DFT results

When orthorhombic LuSi (Cmcm, #63) is calculated with HSE, the a-axis lattice constant is 4.158 angstrom, the lattice constant b is 10.287 angstrom and the cell parameter along the c axis is 3.761 angstrom. Experiment gives it a = 4.15, c = 3.75 Å (on the paper's own axes).
We ran r2SCAN+rVV10 on wulfenite (PbMoO4) and found that its a-axis lattice constant is 5.428 angstrom and its cell parameter along the c axis is 11.965 angstrom. In the lab, PbMoO4 (I41/a) shows a = 5.43, c = 12.11 Å (wulfenite).
When cotunnite-type CaH2 is calculated with MACE-MPA-0 (a learned potential that was trained on PBE), at its own relaxed structure and not DFT's, the mean atomic volume is 12 Å3/atom. When it is measured, the volume is 12.25 Å³/atom (150 K, diffraction).
We ran r2SCAN+D3 on fluorite ZrO2 and found that its a-axis lattice constant is 5.077 angstrom. In experiments on ZrO2 (Fm-3m), a = 5.27 Å (cubic fluorite, high-temperature phase).
When tetragonal CsAuI3 perovskite (I4/mmm, #139) is calculated with RPBE, the E_f is -0.7 eV atom⁻¹.
When orthorhombic Ag5SbS4 (Cmc21, #36) is calculated with r2SCAN+D4, the a-axis lattice constant is 7.778 angstrom, the lattice constant b is 12.322 angstrom and the cell parameter along the c axis is 8.634 angstrom. In the lab, it shows a = 7.873, b = 12.467, c = 8.583 Å (diffraction, on the paper's own axes).
When tetragonal ThOSe (P4/nmm, #129) is calculated with r2SCAN+D4, the a-axis lattice constant is 4.030 angstrom and the cell parameter along the c axis is 7.039 angstrom. Measurements on ThOSe (P4/nmm) find a = 4.04, c = 7.02 Å (PbFCl type).
We ran r2SCAN0 on layered perovskite Sr2Nb2O7 (Cmc21, #36) and found that its static dielectric constant is 44. Experiment gives Sr2Nb2O7 (Cmc21) a static permittivity of 48 (at 10 kHz).
We ran GGA-PBE on tetragonal Zr2Ag (I4/mmm, #139) and found that its a-axis lattice constant is 3.260 angstrom and its cell parameter along the c axis is 12.135 angstrom. In experiments on Zr2Ag (I4/mmm), a = 3.246, c = 12.004 Å (MoSi2 type).
When rhombohedral MnPSe3 (R-3, #148) is calculated with SCAN, the m_spin(Mn) is 4.39 μB. Experimentally, it has an ordered moment of 3.6 μB (for Mn, 1.5 K, neutron powder diffraction).
When transjordanite (Ni2P) is calculated with GGA-PBEsol, the mean atomic volume is 11 Å3/atom. In experiments on Ni2P (P-62m), the volume is 11.17 Å³/atom (diffraction).
When triclinic V4O7 (P-1, #2) is calculated with MS2, the longitudinal velocity of sound is 8.39 km s⁻¹, the transverse sound velocity is 4.33 km s⁻¹ and the Debye temperature θD is 666 K. In experiments on it, the Debye temperature is 729 K.